La₂Tl (P6₃/mmc) by DFT (LDA) => average DOS within approximately ±0.2 eV of the Fermi level 1.625 states/eV per atom
C15 HfZn₂ by DFT (LDA) => electronic density of states at the Fermi level N(E_F) 1.460 states/eV per atom
Pd2Cd (P63/mmc) by PET-MAD-S 1.6 (machine-learned potential) (remark: without LO-TO splitting) => highest phonon wavenumber at q = 0 (without LO–TO splitting) 308 cm^-1
ordered MoSe₀.₅Te₁.₅ (Pm), (001)-plane biaxial strain: +2% by MS2 => average DOS within approximately ±0.4 eV of the Fermi level 0.356 states/eV per atom
Al8Se7S (Pm) by PET-OMAD-S+D3(BJ) (machine-learned potential) => bulk modulus B_0 37 GPa
Cs3RbCr2O5 (Cm) by PBE+U => net magnetization 0.55 μB per atom
Ho2Mn2In (C2/c) by DFT-PBE => mean atomic volume 21.1 Å^3/atom
ordered Mg₀.₅Zn₀.₅Te (P-4m2), (001)-plane biaxial strain: +2% by HSE06@PBE => theoretical VBM–CBM gap 2.24 eV
GaAlPSb (Pmm2) by hybrid DFT (HSE06) (remark: doubtful: the step to a band edge, which was taken from another method's bands, may not hold here) => theoretical minimum vertical band gap 1.091 eV
t-ZrO₂, [001] axis strained uniaxially by +2% by DFT-PBEsol (remark: without LO-TO splitting) => highest phonon wavenumber at q = 0 (without LO–TO splitting) 638 cm^-1 [expt.: unstrained ZrO2 (tetragonal, P42/nmc): highest zone-centre phonon 648 cm⁻¹ (powder, Raman spectroscopy)]
TiSSe (R3m) by DFT (LDA) => formation energy from the elements -1.23 eV atom⁻¹
AgInSn (Cm), +2% biaxial strain in (010), no Poisson relaxation by revPBE (remark: doubtful) => average electron speed at the Fermi level 9.645 10⁵ m/s